First-principles data

When ordered In₀.₅Ga₀.₅N (R3m, #160) is calculated with PBE, the calculated smallest direct gap is 0.250 eV. Experiment gives In0.5Ga0.5N (alloy, wurtzite, P63mc) a band gap of 1.75 eV (film, 295 K, optical absorption).

When Al1 Sb1 is calculated with GW (G₀W₀@PBE), the calculated smallest direct gap is 2.357 eV. In the lab, Al1 Sb1 (F-43m) shows a smallest direct gap of 2.22 eV (300 K).